Formula; Space group; System; experimental value; Method; Result
orthorhombic GeS; Pnma; -; a = 10.481, b = 3.646, c = 4.299 Å (diffraction, on the paper's own axes), density 4.24 g/cm³ (single crystal, 298 K); r2SCAN+rVV10; "unit cell dimension a 10.59 Å; b lattice parameter 3.602 Å; unit-cell edge length c 4.418 Å; volumetric mass density 4.128 g/cc; average nearest-neighbor distance 2.422 Å; shortest center-to-vertex distance in the S coordination polyhedron 2.422 Å"
Mg2RuH6; Fm-3m; +1% uniaxial strain along [111]; -; GGA-PBEsol; "strain energy per atom 0.188 meV atom⁻¹; uniaxial stress σ (positive in tension) 1.347 GPa"